Measurements on CsTbCdSe3 (Cmcm) find a = 4.261, b = 15.832, c = 11.11 Å (153 K, diffraction, on the paper's own axes).
Task: estimate the SCAN result for CsTbCdSe$_{3}$ (Cmcm).
Answer: cell parameter a 4.264 Å, cell parameter along the b axis 16.072 Å and unit-cell parameter c 11.127 Å

In experiments on Ba2GaSe4 (P21/c), a = 13.239, b = 6.431, c = 20.643 Å (single crystal, single-crystal X-ray diffraction, on the paper's own axes).
Task: estimate the LAK result for Ba$_{2}$GaSe$_{4}$ (P2$_{1}$/c).
Answer: cell parameter a 13.446 Å, cell parameter along the b axis 6.549 Å, unit-cell parameter c 21.311 Å and lattice parameter β 104.78 deg